SrGa2H2 (P-3m1): theory against experiment

Lattice constant a. Calculations give 4.378 Å with r2SCAN meta-GGA, 4.354 Å with GGA-PBEsol and 4.433 Å with GGA-PBE. Experiment gives 4.393 Å (diffraction).

Volume. Calculations give 16.08 Å³/atom with GGA-PBE, 15.66 Å³/atom with r2SCAN meta-GGA, 15.4 Å³/atom with r2SCAN+rVV10, 15.13 Å³/atom with HSEsol, 14.41 Å³/atom with DFT-LDA, 15.54 Å³/atom with r2SCAN-L, 15.8 Å³/atom with optB88-vdW, 15 Å³/atom with PET-OMAD-S (machine-learned potential), 15.04 Å³/atom with GGA-PBEsol, 15.84 Å³/atom with PET-OMat-S (machine-learned potential), 15.77 Å³/atom with HSE06 hybrid DFT and 16.21 Å³/atom with SevenNet-0 (machine-learned potential). Experiment gives 15.71 Å³/atom (diffraction).

Lattice constant c. Calculations give 4.726 Å with r2SCAN meta-GGA, 4.726 Å with GGA-PBE and 4.581 Å with GGA-PBEsol. In the lab it is 4.699 Å (diffraction).